Simulation summary

PBEsol gives CaHfAs2 (space group R-3m, #166) (-0.5% isotropic strain within the (0001) plane) an average volume per atom of 21.9 A^3/atom.
WC gives tetragonal lead titanate (space group P4mm, #99) an average volume per atom of 12.4 A^3/atom. Measurements on it find a volume of 12.68 Å³/atom (298 K, diffraction).
PET-MAD-S 1.6 (machine-learned potential) gives BiGaN2 (space group R-3m, #166) an average volume per atom of 12.8 A^3/atom.
rigid-ion Morse (force field) predicts that rutile germanium dioxide (initially in the rutile phase) has an average volume per atom of 9.4 A^3/atom. Experimentally, it has a volume of 9.22 Å³/atom (diffraction).